compound	symmetry	case	experiment	theory	result
Li2NbOsO6	R3	-1.6% biaxial strain in the (0001) plane	-	DFT (r2SCAN)	magnetic moment 0.30 μB/atom
PdPtGe2	P4mm	started as P4mm	-	DFT (PBE)	formation energy -0.37 eV/atom
TaW3Se8	Pmm2	+1.5% biaxial strain in the (010) plane	-	PBE+D3(BJ)	lattice constant a 3.367 Å; lattice constant b 12.61 Å; lattice constant c 5.838 Å; density 9.138 g/cm³; mean distance to the nearest neighbour 2.554 Å; shortest distance from Se to its first shell of neighbours 2.550 Å
TaRuCoAl	P4mm	-	-	MACE-MPA-0 (machine-learned potential)	elastic constant C44 94.70 GPa; Poisson's ratio (Hill average) 0.311; longitudinal speed of sound in a polycrystal 5.671 km/s; transverse speed of sound in a polycrystal 2.971 km/s; elastic Debye temperature 410.6 K
rhombohedral potassium niobium oxide	R3m	-	KNbO3 (orthorhombic perovskite, Amm2): formation enthalpy -1336 kJ/mol (powder, 298 K, oxide melt solution calorimetry with thermochemical cycle)	DFT (PBEsol)	formation energy -2.65 eV/atom
GeBiSbSe4	I-4m2	-	-	DFT (PBEsol)	volume 26.3 Å³/atom
Mn6SiSnC2	P4/mmm	+1.2% biaxial strain in the (001) plane	-	DFT (PBEsol)	density of states within about 0.2 eV of the Fermi level 0.713 states/eV per atom; spin polarisation near the Fermi level -36.87 %; largest spin moment on one atom 1.021 μB; mean in-plane stress, positive in tension 6.374 GPa
Al4C2Ge	R3m	-	-	rev-vdW-DF2	formation energy 0.09 eV/atom
PbSiAs2	R3m	-	-	PBE+D3(BJ)	volume 28.3 Å³/atom
TaW2Co2	I4/mmm	-	-	MACE-MPA-0 (machine-learned potential)	elastic constant C44 95.06 GPa
YScAs2	P4/mmm	-	-	MACE-MPA-0 (machine-learned potential)	lowest optical phonon at the zone centre (negative if imaginary) 83.12 cm⁻¹
Ga3AlO6	Cm	+3% biaxial strain in the (001) plane, other dimensions held	-	PET-MAD-S 1.6 (machine-learned potential)	energy relative to the unstrained cell 23.57 meV/atom; mean in-plane stress, positive in tension 11.62 GPa